Calculated properties

## Rb2MnH4 (No. 139)
DFT (r2SCAN) results
remark: not the ground state; doubtful: it relaxed to a cell whose proportions differ from the given one's by over 8%
cell volume per atom: 17.3 Å³ per atom

## 4H-ZnS
hybrid DFT (HSE06) results
cell volume per atom: 20.0 Å³ per atom
measured: volume = 19.81 Å³/atom (4-layer polytype, diffraction)

## TbAuCu4 (No. 216)
MACE-MPA-0 (machine-learned potential) results
cell volume per atom: 15.3 Å³ per atom

## CaCd2SSe2 (Imm2)
DFT (r2SCAN) results
cell volume per atom: 29.6 Å³ per atom